| compound | symmetry | system | experimental value | functional | magnetization M [Bohr magnetons per atom] |
|---|---|---|---|---|---|
| CoZnO2 | P3m1 | P3m1 order with 33% unlike pairs | - | hybrid DFT (HSE06) | 0.75 |
| GaFe₃Zr₂ | P6₃/mmc | +2.4% equibiaxial strain in (101̄0) | - | DFT (r2SCAN) | 0.69 |
| VFeCoGe | F-43m | -2.25% uniaxial strain along [111], other dimensions held | unstrained VFeCoGe (alloy, Im-3m): saturation moment per atom = 0.4481 μB (100 K, magnetization isotherm to 3 T) | DFT-PBE | 0.49 |
| AlMn₂As₃ | P6̄m2 | 9 GPa | - | DFT (r2SCAN) | 0.83 |
| orthorhombic CrLaO₃ | - | (010)-layered antiferromagnetic order | - | PBEsol+U | 0.00 |
| CoCrF4 | Cmmm | - | - | DFT-PBE | 0.17 |
| Ga₄Pd₇Fe₃ | R3 | - | - | DFT-PBE | 0.71 |
| α-Mn₂O₃ | Ia3̄ | - | - | DFT-PBE | 1.60 |
| Pd₃VZr₂Si₃ | Amm2 | - | - | DFT-PBE | 0.10 |
| RuSrO₃ | Imma | +3% equibiaxial strain in (001) | unstrained RuSrO3 (orthorhombic distorted perovskite (GdFeO3 type), Pnma): saturation moment per atom = 0.28 μB (high-field magnetization) | DFT-PBEsol | 0.36 |
| ZnNi₄Li₃O₈ | R3̄m | - | - | DFT (r2SCAN) | 0.31 |
| CoSe | P63/mmc | on the lattice of TiSe | - | DFT-PBE | 0.46 |
| crednerite MnCuO₂ | - | -1.5% axial strain in the [010] direction | - | DFT-PBEsol | 1.00 |
| A15 GaV₃ | - | - | - | DFT-PBEsol | 0.06 |
| Fe₃SbO₄F₃ | R32 | - | - | PBE+U | 0.00 |
| LaBiCr2O6 | R3 | at 5 GPa | - | LDA+U | 0.00 |